Simulation summary

Calculations on the (0001) surface of hexagonal Na3Bi [P63/mmc] (4.8 Å film) with SevenNet-l3i5 (machine-learned potential) yield a surface energy of 0.21 J/m².
Calculations on a (001)-oriented surface of diamond cubic Si [Fd3̄m] (H-capped slab of thickness 21.8 Å) with DFT-LDA yield a computed band gap of 0.69 eV. In experiments on bulk Si (cubic, Fd-3m), the band gap is 1.11 eV.
With GGA-PBEsol, we obtain for a (001)-oriented film of SrO (strontium oxide) (roughly 13 Å in thickness, outermost Sr sites occupied by Cd) a mean distance to the nearest neighbour of 2.409 Å, a height between the outermost atoms of 10.00 Å and a distance from a replaced site to the nearest atom of the rest of the film of 2.339 Å.
With GGA-PBE, we obtain for a (112̄0)-oriented surface of intermetallic MgAl [R3̄m] (slab thickness = 9.2 Å) a work function of 3.54 eV.
With GGA-PBE, we obtain for ScAlO₃ (scandium aluminum oxide) [R32] a computed widest gap near the Fermi level of 4.382 eV and a computed gap between filled and empty levels of 4.382 eV.
With DFT-LDA, we obtain for a (110)-oriented surface of beta-CoAl (slab thickness = 5.9 Å) a computed band gap of 0.00 eV. In experiments on bulk CoAl (Pm-3m), the band gap is 0 eV (metallic, no gap).
Calculations on a neutral vacant Pt site (VPt) (site 2 of 3) in tetragonal Pt₃Al [P4/mbm] (Pt-rich environment, 32 atoms per supercell) with r²SCAN (remark: doubtful: it includes the strain energy of another functional's geometry) yield a formation energy of 1.67 eV.
Calculations on an Al atom occupying a Cd lattice site (AlCd) in CdZnSn₂O₆ (cadmium zinc tin oxide) [R3] (1 in every 4 substituted) with DFT-LDA yield a lattice constant a of 5.352 Å, a lattice constant c of 14.07 Å, a mean distance from the doped site to its 6 nearest neighbours of 2.009 Å and a change in volume per atom of -1.681 %.
Calculations on a (100)-oriented surface of MgNiF₄ (magnesium nickel fluoride) [Cmmm] (slab thickness = 13.2 Å) with GGA-PBE yield a largest spin moment on one atom of 1.665 μB.
With DFT-LDA, we obtain for ZnSiO₃ [C2/m] a mean electron effective mass of 0.34 electron masses.
Calculations on intermetallic LaIr₃ [R3̄m] with r²SCAN yield a computed band gap of 0.00 eV. When it is measured, the band gap is 0 eV (a metal, no gap).
Calculations on InAlN₂ (indium aluminum nitride) [R3̄m] with rev-vdW-DF2 yield a computed band gap of 1.75 eV. When Al0.5In0.5N (alloy, wurtzite, P63mc) is measured, the optical gap is 2.56 eV (film, sputtered on sapphire, degenerate n-type 10^20-10^21 cm-3, Burstein-Moss shifted).
With MS2, we obtain for a (001)-oriented surface of RhSi (rhodium silicide) [P2₁/c] (slab thickness = 7.7 Å) a density of states within about 0.2 eV of the Fermi level of 0.360 states/eV per atom.
Calculations on a (101̄0)-oriented surface of Pb₆S₅Se [P3̄m1] (slab thickness = 7.4 Å) with GGA-PBEsol yield an electron affinity of 4.20 eV.
With PBE+D3(BJ), we obtain for a neutral vacant S site (VS) (site 1 of 4) in Ga₂SeS [P3m1] (cell size N_atoms = 48) a mean outward shift of the defect site's first shell of neighbours of -0.292 Å and a largest shift of a host atom of 0.292 Å.
Calculations on Al₂AsP [P4̄m2] with GGA-PBE yield a volume of 22.1 Å³ per atom.
Calculations on α-Al₂O₃ [R3̄c] with GGA-PBEsol yield an elastic constant C44 of 141.4 GPa, a Poisson's ratio (Hill average) of 0.239, a longitudinal speed of sound in a polycrystal of 10.62 km/s, a transverse speed of sound in a polycrystal of 6.224 km/s and an elastic Debye temperature of 1004 K. Experiment gives it a C44 of 147 GPa (corundum, single crystal, adiabatic), a Poisson's ratio of 0.24 (cutting-tool ceramic), a longitudinal speed of sound of 11 km/s (corundum, mean value for mineral), a transverse speed of sound of 6.39 km/s (ceramic, 99.6% dense, ultrasonic interferometry) and a Debye temperature of 1040 K (corundum, approximate value).
With MACE-MPA-0 (machine-learned potential), we obtain for BPS₃O [P1] a formation energy of -0.69 eV per atom.
Calculations on MgGeAs₂ [Pna2₁] with PET-OMat-S (machine-learned potential) yield a volume of 25.6 Å³ per atom.
With HSEsol, we obtain for a (101̄0)-oriented surface of 2H-SiC (H-capped slab of thickness 13.4 Å) an ionization potential of 5.58 eV.
With DFT-LDA, we obtain for Zr6CN5 [P2/m] a density of states within about 0.4 eV of the Fermi level of 0.296 states/eV per atom.
Calculations on In₂Ga₂AlSb₂As₃ [Cm] with PBEsol+D3(BJ) (remark: doubtful: it includes the strain energy of another functional's geometry) yield an energy of mixing from In2Ga2AlSb5 and In2Ga2AlAs5 in the Cm structure of 3.402 meV/atom.
Calculations on the (110) surface of MgSnP2 [I-42d] (6.3 Å film) with revTPSS yield an electron affinity of 4.69 eV.
With PBE0@PBE, we obtain for Zn₂SSe [R3m] a computed widest gap near the Fermi level of 3.322 eV and a computed gap between filled and empty levels of 3.322 eV.